Calculated properties

Compound; Symmetry; Functional; Static k value; measured
27R-carborundum; R3m, No. 160; r2SCAN; 10.0; SiC (phase not stated): static permittivity = 9.72 (300 K)
V₃CrCa₄O₁₂; P1̄, No. 2; r2SCAN+U, with HSE06's ε∞; 62.1; -
bismuth indate; R3c, No. 161; r2SCAN; 31.4; BiInO3 (Pnma): static permittivity = 45 (film, impedance analyser)
Hf₂YCsO₆; P4̄, No. 81; r2SCAN0; 11.5; -
PaNdO₄; I4₁/amd, No. 141; r2SCANh; 24.7; -
brannerite-type magnesium metavanadate; C2/m, No. 12; r2SCAN+U; 14.6; -
Ga₇ScN₈; Cm, No. 8; r2SCAN; 10.5; -
LiAl(CN2)2; Pbcn; B3LYP; 11.8; -
Sc(C₂H₃O₃N₂)(OH)F; P1̄, No. 2; HSE06; 3.8; -
In₄ZnMgGe₂N₈; Pc, No. 7; r2SCANh; 10.6; -
Na3AlF6; R3; r2SCAN; 5.7; Na3AlF6 (cryolite, P21/c): static permittivity = 8.1
Ta₃GaN₆; Cmc2₁, No. 36; r2SCANh; 33.3; -
WGd₂O₆; P2₁2₁2₁, No. 19; r2SCAN, with HSE06's ε∞; 19.0; -
NbHfO₃N; P2₁, No. 4; HSE06; 21.4; -
sodium auride; Fm3̄m, No. 225; HSE06; 11.3; -
Sc₃Gd₅O₁₂; P1̄, No. 2; r2SCAN, with HSE06's ε∞; 31.1; -
SnHfS₃; Pnma, No. 62; HSE06+D3; 20.7; -
TiHf₅Ba₆O₁₈; C2/m, No. 12; r2SCAN; 61.4; -
Ti₂Cu₃Na₆GeO₁₂; C2/m, No. 12; r2SCAN, with HSE06's ε∞; 21.4; -
Ti₃HfO₈; P2, No. 3; HSE06; 59.4; -
Sr₄GeSiB₄O₁₄; P1, No. 1; r2SCAN; 8.8; -
Al₂YN₃; Cmc2₁, No. 36; r2SCAN; 12.7; -
Li₂HfC₃N₆; R3̄c, No. 167; r2SCANh; 16.7; -
Rb2AuAs; Cmcm; r2SCAN+rVV10; 10.7; -